{"compound": "monoclinic Ca6Se4S", "space_group": "C2", "method": "PBEsol", "transverse speed of sound in a polycrystal [km/s]": 3.024, "elastic Debye temperature [K]": 334.3}
{"compound": "Ba3Y2S6", "space_group": "I4/mmm", "method": "r2SCAN+D3(BJ)", "lowest optical phonon at the zone centre (negative if imaginary) [cm⁻¹]": 11.69, "mean electronic relative permittivity": 4.809, "long-wavelength refractive index (mean over directions)": 2.193}
{"compound": "V2MoO8", "space_group": "Cmm2", "system": "-1.5% uniaxial strain along [010]", "method": "r2SCAN", "lattice constant a [Å]": 3.659, "lattice constant b [Å]": 18.86, "density [g/cm³]": 3.736, "mean distance to the nearest neighbour [Å]": 1.718, "shortest distance from Mo to its first shell of neighbours [Å]": 1.689, "longest distance from Mo to its first shell of neighbours [Å]": 1.890, "measured": "V2MoO8 (Cmm2): a = 3.62, b = 19.4, c = 4.13 Å (diffraction, on the paper's own axes)"}
{"compound": "monoclinic Sc2Li2Se3Te", "space_group": "C2", "method": "PET-MAD-S 1.6 (machine-learned potential)", "lowest optical phonon at the zone centre (negative if imaginary) [cm⁻¹]": 59.45}
{"compound": "orthorhombic B4P2AsSb", "space_group": "Pmm2", "system": "at 5 GPa", "method": "r2SCAN", "lowest optical phonon at the zone centre (negative if imaginary) [cm⁻¹]": 142.3, "mean lattice thermal conductivity at 300 K [W/(m K)]": 212.5, "mean lattice thermal conductivity at 300 K with a single isotope of each element [W/(m K)]": 257.8}
{"compound": "AuGeAs", "space_group": "R3m", "method": "PET-MAD-S 1.6+D3(BJ) (machine-learned potential)", "bulk modulus [GPa]": 63}
{"compound": "hexagonal Pt6ZrSi4", "space_group": "P-6m2", "method": "PBEsol", "volume [Å³/atom]": 15}
{"compound": "MgSe", "space_group": "P42/mnm", "system": "+1.6% biaxial strain in the (100) plane", "method": "PBEsol+D4", "energy relative to the unstrained cell [meV/atom]": -1.796, "mean in-plane stress, positive in tension [GPa]": 0.005}
{"compound": "trigonal TaAl2C3", "space_group": "P-3m1", "system": "on the lattice of Zr2TaC3", "method": "PBEsol", "density of states within about 0.2 eV of the Fermi level [states/eV per atom]": 0.306}
{"compound": "tetragonal VTi2Si2", "space_group": "P4/mbm", "system": "-1% uniaxial strain along [110]", "method": "r2SCAN", "mean transverse strain [%]": 0.273}
{"compound": "BaSrAl4S4Se4", "space_group": "C222", "system": "at 6 GPa", "method": "HSE06", "calculated band gap [eV]": 4.3}
{"compound": "rhombohedral Sc2SbSe", "space_group": "R3m", "system": "on the lattice of Sc2SbTe", "method": "r2SCAN", "calculated band gap [eV]": 0.0}
{"compound": "hexagonal Ga3As2Sb", "space_group": "P63mc", "method": "r2SCAN", "volume [Å³/atom]": 25}
{"compound": "tetragonal Ga3CuAs2Se2", "space_group": "P-4m2", "system": "on the lattice of CuAl3As2Se2", "method": "PBEsol", "calculated band gap [eV]": 0.0}
{"compound": "rhombohedral NbCsBr6", "space_group": "R-3m", "system": "on the lattice of CsNbCl6", "method": "r2SCAN", "remark": "without LO-TO splitting", "top optical phonon [cm-1]": 263}
{"compound": "trigonal AgMgNaF6", "space_group": "P312", "method": "TASK", "remark": "doubtful: a missing or small moment may come from starting with too little spin, or none", "density of states within about 0.2 eV of the Fermi level [states/eV per atom]": 1.165}